Computed values

Formula, Space group, Case, Theory, Remark, Result, experimental value
CsBi4Te6, #12, -, optB88-vdW, -, formation energy -0.39 eV/atom, -
vysotskite (PdS), -, -, rVV10, -, formation energy -0.39 eV/atom, "formation enthalpy -75 kJ/mol, or -0.389 eV/atom"
GdIn3, Pm-3m, -, "MACE-MPA-0 (a learned potential that was trained on PBE), at its own relaxed structure and not DFT's", -, formation energy -0.45 eV/atom, -
MgAl2O4 spinel, Fd-3m, -, "PBEsol, at 300 K with vibrations, on the crystal relaxed again in that", -, V/N 9.6 Å³/atom, volume 9.42 Å³/atom (diffraction)
delafossite AgInO2, -, -, r²SCAN0, -, cell length a 3.266 angstrom; unit cell dimension c 18.838 angstrom, "a = 3.277, c = 18.878 Å (diffraction)"
RbCuZrS3, #63, -, PBE+D3, -, cell length a 3.722 angstrom; b 14.515 angstrom; unit cell dimension c 9.726 angstrom, "a = 3.76 Å (single crystal, 293 K, single-crystal X-ray diffraction, on the paper's own axes)"
rock-salt CaTe, #225, -, DFT (LDA), -, V/N 30.0 Å³/atom, volume 31.93 Å³/atom (diffraction)
Sm2Mn3Sb4S12, #12, r²SCAN-relaxed geometry, r²SCAN with its own U and V, 4f moments left out, m_spin(Mn) 4.45 Bohr magnetons, -
La4InSbS9, #92, r²SCAN-relaxed geometry, DFT-HSE06, -, calculated band gap E_g 3.21 eV, optical gap 2.07 eV
Cs4Ge(P2Se6)2, #29, -, vdW-DF-cx, -, V/N 31.0 Å³/atom, "volume 32.01 Å³/atom (293 K, diffraction)"
rock-salt CrN, #225, -, optB88-vdW, in its own antiferromagnetic order, magnetic moment 0.00 Bohr magnetons per atom, -
antifluorite Na2Se, -, based on the r²SCAN-rVV10 crystal structure, LC-ωPBE, -, calculated band gap E_g 7.63 eV, -
Zr2Ag, #139, -, DFT-PBEsol, -, V/N 20.6 Å³/atom, volume 21.08 Å³/atom (diffraction)
Ni2B, #140, -, r²SCAN0, -, cell length a 4.864 angstrom; unit cell dimension c 4.221 angstrom, "a = 4.977, c = 4.235 Å (powder XRD)"
Sc3CrO6, #148, -, revPBE, -, highest zone-center phonon frequency with LO-TO splitting 681 cm^-1, -
C15 ZrMo2, Fd-3m, -, r²SCANh, -, formation energy -0.13 eV/atom, "formation enthalpy -17.4 kJ/mol, or -0.06011 eV/atom (powder, high-temperature direct synthesis calorimetry)"
RuO2, #205, -, vdW-DF3-opt2, -, magnetic moment 0.00 Bohr magnetons per atom, -
KIO4, #88, -, B3LYP, "of the electrons alone, at long wavelengths", refractive index n 1.57; birefringence δ 0.0220, "refractive index 1.6205 (tetragonal, at 589 nm)"
marcasite-type RuSb2, -, -, HSEsol, -, V/N 20.6 Å³/atom, volume 21.05 Å³/atom (diffraction)
Be4B, #129, -, MS2, -, cell length a 3.335 angstrom; unit cell dimension c 6.992 angstrom, "a = 3.365, c = 7.05 Å (tetragonal)"
full-Heusler Ru2TiSi, -, -, r²SCAN0, -, calculated direct gap E_g^dir 2.06 eV, -
B2 TmZn, -, -, RPBE, -, cell length a 3.565 angstrom, a = 3.514 Å (diffraction)
antifluorite K2O, -, -, rev-vdW-DF2, -, V/N 21.6 Å³/atom, volume 22.22 Å³/atom (diffraction)
AlB2-type MgB2, -, -, r²SCAN+D4, "the same as without the splitting, since it is a metal in r²SCAN+D4", highest zone-center phonon frequency with LO-TO splitting 714 cm^-1, -
Na2Ga2GeS6, #43, r²SCAN-relaxed geometry, QSGW, -, calculated direct gap E_g^dir 5.16 eV, band gap 3.29 eV (orthorhombic)
LaCoGe3, #107, -, revTPSS, -, cell length a 4.310 angstrom; unit cell dimension c 9.756 angstrom, "a = 4.35, c = 9.868 Å (diffraction)"
half-Heusler MnNiSb, F-43m, -, r²SCANh, -, V/N 17.1 Å³/atom, volume 17.29 Å³/atom (diffraction)
L12 YPt3, #221, -, DFT-PBEsol, -, formation energy -0.99 eV/atom, formation enthalpy -347.6 kJ/mol (direct synthesis calorimetry)
KInS2, #15, -, revPBE+D3, -, V/N 27.7 Å³/atom, volume 27.91 Å³/atom (diffraction)
anduoite (RuAs2), -, -, rev-vdW-DF2, -, formation energy -0.37 eV/atom, -
FeB-type YNi, -, -, MS2, -, formation energy -0.33 eV/atom, -
pyrochlore Y2Ti2O7, -, -, "PET-MAD, harmonic, on a structure that the potential relaxed and DFT didn't", without LO-TO splitting, highest phonon wavenumber at q = 0 (without LO–TO splitting) 765 cm^-1, -